Within DFT-PBEsol, trigonal AlScP₂ in P3m1 (under 4 GPa) is found to have a theoretical energy band gap of 1.56 eV. A sheet of MgMnSSe (at the lattice parameters of MnFeSSe) was studied in DFT (LDA), where its theoretical energy band gap equals 0.00 eV. Within PBE+D3(BJ), trigonal Zn₇MgO₈ in P3m1 (remark: doubtful: it includes the strain energy of another functional's geometry) is found to have a heat of formation of -1.66 eV per atom. orthorhombic PdCo₂Si₆ in Immm was studied in DFT-PBEsol, where its heat of formation equals -0.50 eV per atom. Within DFT-PBE, orthorhombic Ni₅Pt in Pmmm (uniaxial strain ∥ [001]: -1%) is found to have a mean density of states in a window of roughly ±0.2 eV centred on E_F of 1.625 states/eV per atom, a spin polarization P close to the Fermi level of -75.22 %, a largest atomic spin magnetic moment of 0.690 Bohr magnetons, a strain energy per atom of 0.882 meV atom⁻¹ and a longitudinal stress in uniaxial tension (+) or compression (−) of -2.403 GPa. Within DFT-PBE, cubic calcium hafnium oxide (under 8 GPa) is found to have an electron effective mass m* of 0.51 m_e. monoclinic AlB₃N₄ in C2/m (-0.5% biaxial strain parallel to (001)) was studied in r2SCAN+rVV10 (remark: doubtful: the cell may not be fully relaxed), where its cell volume per atom equals 8.9 A^3/atom. trigonal AlGaBN₃ in P3m1 (under 6 GPa) was studied in GW (G0W0@PBE), where its theoretical energy band gap equals 4.80 eV. tetragonal Sn₂Mn₄K in I4/mcm was studied in DFT-PBE, where its unit-cell edge length a equals 8.512 Å and its unit cell dimension c equals 7.722 Å. orthorhombic barium metatitanate in Amm2 (under 9 GPa) was studied in DFT-HSE06, where its theoretical smallest direct gap equals 3.695 eV. Measurements on BaTiO3 (tetragonal, P4mm) at ambient pressure find a smallest direct gap of 3.05 eV (single crystal, 298 K, from k^2 extrapolation, optical absorption edge). orthorhombic Ga₅SbAs₆ in Pmm2 was studied in LAK (remark: doubtful: it includes the strain energy of another functional's geometry), where its heat of formation equals -0.26 eV per atom. Within DFT-PBEsol, PbSnC2 in P3m1 is found to have a ρ of 8.520 g/cm^3, an avg. NN distance r_NN of 2.209 Å, a unit-cell edge length a of 3.636 Å, a unit cell dimension c of 11.92 Å and a mean distance d_avg of the 4 nearest atoms from the Sn site of 2.202 Å. Within SevenNet-l3i5 (machine-learned potential), HfRh3 in Pm-3m (-1.2% biaxial strain in the (001) plane) is found to have a cell volume per atom of 15.3 A^3/atom. In experiments on unstrained HfRh3 (Pm-3m), the volume is 14.96 Å³/atom (diffraction). orthorhombic VTaN₂ in Imm2 was studied in MACE-MPA-0 (machine-learned potential), where its G_Hill equals 122.8 GPa, its isotropic Young's modulus in the Voigt–Reuss–Hill (VRH) scheme equals 326.1 GPa, its Poisson's ratio from the Hill-averaged bulk and shear moduli equals 0.328, its aggregate compressional wave velocity V_P equals 6.652 km s⁻¹, its speed of sound (shear waves, polycrystal) equals 3.368 km s⁻¹ and its Debye temperature from elastic constants equals 522.3 K. Within PBE+D3(BJ), In4Te2SeS in P3m1 (-1.5% biaxial strain in the (0001) plane, other dimensions held) is found to have an avg. NN distance r_NN of 2.704 Å, a shortest Te nearest-neighbour distance of 2.792 Å and a distance from Te to its farthest first-shell neighbor of 2.797 Å. In2GaAl3N6 in P3m1 was studied in DFT-PBE (remark: doubtful), where its total (electronic + ionic) dielectric constant equals 10.9. Within DFT-PBEsol, orthorhombic Ni₂Co₃Pd₅ in Cmmm is found to have a magnetization M of 0.90 Bohr magnetons per atom. monoclinic yttrium orthoniobate in P2/c (+0.75% biaxial strain parallel to (010)) was studied in DFT-PBE, where its strain energy per atom equals 1.250 meV atom⁻¹ and its mean biaxial stress (tension positive) equals 2.222 GPa. Within DFT (LDA), rhombohedral GeGa₂Se₂Te₂ in R3̄m is found to have a mean density of states in a window of roughly ±0.2 eV centred on E_F of 0.418 states/eV per atom. Within PBEsol0, cadmoselite (cadmium(II) selenide) (uniaxial strain ∥ [0001]: -2%) is found to have a theoretical energy band gap of 1.95 eV. Measurements on unstrained CdSe (α, P63mc) find a band gap of 1.74 eV (298 K). rhombohedral PtNi in R3̄m (non-spin-polarized) was studied in SCAN (remark: doubtful), where its mean density of states in a window of roughly ±0.4 eV centred on E_F equals 1.537 states/eV per atom. Within DFT-r2SCAN, orthorhombic Ti₂WHfO₈ in Cmmm (uniaxial strain ∥ [100]: -1%) is found to have a cell volume per atom of 11.1 A^3/atom. Within DFT-HSE06, WMoTe4 in P-6m2 (at 1 GPa) is found to have a theoretical smallest direct gap of 1.404 eV. Within DFT-PBE, zinc-blende ZnS is found to have a cell volume per atom of 20.5 A^3/atom. As measured, it has a volume of 19.84 Å³/atom (diffraction).